Compound, Space group, measured, Functional, Atomic volume [Å³/atom]
monoclinic lutetium orthotantalate, P2/c, volume = 11.92 Å³/atom (diffraction), HSE, 12.4
orthorhombic Sr(OH)2·2H2O, Aea2, -, r²SCAN+rVV10, 9.5
rhombohedral perovskite rubidium germanium triiodide, -, RbGeI3 (Pm-3m): volume = 43.07 Å³/atom (diffraction), r²SCAN+rVV10, 41.2
monoclinic CuFeVO5, C2/c, -, r²SCAN+rVV10, 11.9
honeycomb ruthenium tribromide, -, "RuBr3 (P63/mcm): volume = 26.69 Å³/atom (293 K, diffraction)", r²SCAN+rVV10, 26.3
rhombohedral NiFeF6, R32, -, r²SCAN+U, 11.7
Sr3MnTe4, R-3m, -, r²SCAN+rVV10, 33.6
hexagonal Ir2ZrGa, P63/mmc, -, GGA-PBE, 17.1